DFT results

Formula & Symmetry & Case & lab value & Functional & Remark & Result \\
\hline
Ga$_{2}$Ru$_{2}$La & I4/mmm, no. 139 & - & - & r2SCAN+SOC & - & electronic DOS in a window of about ±0.2 eV centered on the Fermi energy 0.708 states/eV per atom \\
Zn$_{2}$SSe & I-42d, no. 122 & - & - & PET-OMAD-S (machine-learned potential) & - & heat of formation -0.75 eV atom⁻¹ \\
Al$_{5}$Sb$_{3}$Se$_{3}$ & Pmm2, no. 25 & cell parameters taken from Al$_{5}$As$_{3}$Se$_{3}$ & - & rSCAN & - & theoretical energy gap 0.48 eV \\
Mo2RuAl3 & P63/mmc & - & - & r2SCAN & - & density 7.162 g/cm^3; mean nearest-neighbour (NN) spacing 2.516 Å; a-axis length 5.109 Å; c lattice constant 7.669 Å; avg. NN distance at the Mo site (16 neighbors) 2.947 Å \\
Pd$_{2}$Nb & Immm, no. 71 & - & - & HSE06 & - & mean atomic volume 15.4 Å3/atom \\
In$_{2}$CuIrMg$_{4}$ & P-6m2, no. 187 & - & - & LDA & - & electronic DOS in a window of about ±0.2 eV centered on the Fermi energy 0.368 states/eV per atom \\
AlZn$_{3}$ & Cmmm, no. 65 & - & - & PBEsol & doubtful & electronic DOS in a window of about ±0.2 eV centered on the Fermi energy 0.268 states/eV per atom \\
AlGa$_{5}$Sb$_{6}$ & P31m, no. 157 & - & - & PET-OMat-S+D3(BJ) (machine-learned potential) & - & stiffness matrix element C44 23.79 GPa; ν$_{VRH}$ 0.265; empirical Vickers hardness estimate 4.220 GPa; polycrystalline P-wave velocity 4.062 km s⁻¹; shear sound speed (polycrystalline) 2.297 km s⁻¹; elastic-constant Debye temperature T$_{D}$ 247.8 K \\
V4SiTe8 & F-43m & - & - & PBEsol & - & heat of formation -0.29 eV atom⁻¹ \\
In$_{2}$AuSrGe & I4mm, no. 107 & uniaxial strain ∥ [110]: -0.5% & - & HSE06 & - & lowest optical phonon frequency at Γ (imaginary shown as negative) 57.04 cm^-1 \\
InSb$_{3}$P$_{2}$As$_{2}$ & Cm, no. 8 & - & - & PBEsol & - & lowest optical phonon frequency at Γ (imaginary shown as negative) -34.34 cm^-1 \\
TlMgRhI6 & P312 & - & - & r2SCAN+D3(BJ)-ATM+SOC & - & mean atomic volume 37.4 Å3/atom \\
Ga$_{4}$NP$_{2}$Sb & P3m1, no. 156 & +2% [1-100] uniaxial strain, lateral dimensions fixed & - & TM & - & electronic DOS in a window of about ±0.2 eV centered on the Fermi energy 0.106 states/eV per atom \\
FeCsF$_{6}$ & R-3m, no. 166 & cell parameters taken from FrFeF$_{6}$ & - & PBEsol & without LO-TO splitting & highest phonon wavenumber at q = 0 (without LO–TO splitting) 665 cm^-1 \\
Ti$_{2}$ZrGeO$_{8}$ & Cmmm, no. 65 & - & - & PBEsol & - & theoretical lowest direct bandgap 1.870 eV \\
NiMg$_{3}$O$_{4}$ & Pm-3m, no. 221 & uniaxial strain ∥ [110]: -1.5% & - & r2SCAN & - & mean atomic volume 9.1 Å3/atom \\
In$_{4}$GeO$_{8}$ & C2/m, no. 12 & - & - & LDA & doubtful & reciprocal of the direction-averaged inverse hole effective mass 4.325 m_e \\
ZnPd$_{4}$La & Cmmm, no. 65 & -4.5% (100) biaxial strain, out-of-plane dimension fixed & - & AM05 & - & electronic DOS in a window of about ±0.2 eV centered on the Fermi energy 0.361 states/eV per atom \\
InAgZr$_{2}$ & Pmmm, no. 47 & - & - & r2SCAN & - & heat of formation -0.21 eV atom⁻¹ \\
wurtzite zinc monosulfide & - & uniaxial strain ∥ [11-20]: -1.6% & unstrained ZnS (P63mc): volume 19.81 Å³/atom (diffraction) & optB88-vdW & - & mean atomic volume 20.4 Å3/atom \\
PdAuCoSn2 & P3m1 & - & - & HSE06 & - & heat of formation -0.06 eV atom⁻¹ \\
CuAg & Pmma, no. 51 & - & - & HSEsol+SOC & - & electronic DOS in a window of about ±0.2 eV centered on the Fermi energy 0.228 states/eV per atom; mean magnitude of the group velocity on the Fermi surface 12.10 10⁵ m/s \\
zinc monoselenide & R3m, no. 160 & +2% (0001) biaxial strain, out-of-plane dimension fixed & - & HSE06 & - & lowest optical phonon frequency at Γ (imaginary shown as negative) 45.49 cm^-1 \\
Ga$_{2}$RhMg$_{3}$ & Immm, no. 71 & uniaxial strain ∥ [100]: +2% & - & MACE-MPA-0 (machine-learned potential) & doubtful: it relaxed to a cell whose proportions differ from the given one's by over 8% & E$_{strain}$ 1.080 meV/atom; uniaxial stress σ (positive in tension) 0.875 GPa \\